[G0W0 with the Bethe-Salpeter equation (from r2SCAN)] alpha-V2O5 (Pmmn) (remark: estimated for the indirect exciton, with the direct one at 2.57 eV): theoretical optical gap by G0W0 and the Bethe-Salpeter equation = 2.25 eV; vs lab value: band gap 2.2 eV
[r2SCAN meta-GGA] YBeAlO4 (Pnma): density = 4.29 g/cm³, cohesive energy = 6.66 eV/atom
[r2SCAN meta-GGA] Zn23Cr7TiSnN32 (Cm): volume = 11.5 Å³ per atom
[r2SCAN+U (on a learned potential's structures, which DFT didn't relax again where its forces were small, with any size correction from that potential's own relaxations)] triclinic La12Mo11O36 (P-1, #2): migration barrier for interstitial Cu along the easiest path = 3.37 eV
[HSE06 hybrid DFT] monoclinic MgTiV2O8 (C2/m, #12): theoretical band gap = 3.89 eV
[r2SCAN meta-GGA] hexagonal Sc2AlN (P63/mmc, #194): density = 3.37 g/cm³, cohesive energy = 5.35 eV/atom, states at Fermi level = 0.541 per eV per atom
[TASK] tetragonal LaAcCoAlO6 (P4/nmm, #129): theoretical excess of the least direct gap over the band gap in TASK = 0.00 eV
[r2SCAN+U] Sr2VO4 (I4/mmm), (010) surface, on: anion: adsorption energy of H on an anion = -0.42 eV
[r2SCAN meta-GGA] rhombohedral tricalcium tungstate (R-3, #148), V(O)^{0} defect, under oxygen-rich conditions: formation energy = 6.36 eV
[r2SCAN meta-GGA] Ti2Fe3Zn (P-3m1): volume = 13.4 Å³ per atom
[r2SCAN meta-GGA] cubic Pb2OsO6 (Fm-3m, #225): density = 9.38 g/cm³, energy above competing phases = 149 meV/atom, cohesive energy = 4.41 eV/atom
[a hybrid's calculation of manganese's light (HSE06 ΔSCF on r2SCAN+U's structure, scaled to measurement)] monoclinic magnesium metaphosphate (C2/c, #15): energy of Mn²⁺'s emission = 2.1 eV
[r2SCAN meta-GGA] Nb3Ir2SnO (Fd-3m), (331) surface: surface energy = 1.87 J/m²
[r2SCAN meta-GGA] Al2Rh4O9 (P-3c1), (0001) surface: ionization energy = 5.06 eV
[r2SCAN+U] TiGeVO6 (P42nm): overpotential of oxygen evolution = 0.71 V, free energy of the step from OH to O = 1.94 eV, free energy of adsorbed OH = 0.52 eV, distance from 1.6 eV of the free energy of the step from OH to O = 0.34 eV
[r2SCAN meta-GGA] LaB2C (Pmma), (210) surface: surface energy = 0.73 J/m²
[r2SCANh] triclinic Ca7MgZn8O16 (P1, #1): volume = 11.6 Å³ per atom
[HSE06 hybrid DFT] Y2Ti3O7S2 (Cmc21): formation energy = -3.07 eV per atom
[r2SCAN meta-GGA] Mg23HgN16 (P1), (101) surface: surface energy = 1.53 J/m²
[r2SCANh] tetragonal Ta3Ir2PtAl2Sb (I-4m2, #119): volume = 18.6 Å³ per atom
[DFT-LDA] tetragonal Mn4Pt5 (I4/mmm, #139): bulk modulus = 218 GPa
[r2SCAN meta-GGA] tetragonal trisodium niobate (P4122, #91): density = 3.90 g/cm³, energy above competing phases = 9 meV/atom, cohesive energy = 5.06 eV/atom; vs lab value: Na3NbO4 (monoclinic, C2/m): density 3.84 g/cm³
[r2SCAN meta-GGA] tetragonal Zn4PoSe3 (I-42m, #121): volume = 24.7 Å³ per atom
[HSE06 hybrid DFT] monoclinic Cs2BaSiO4 (C2/m, #12): theoretical least direct gap = 4.98 eV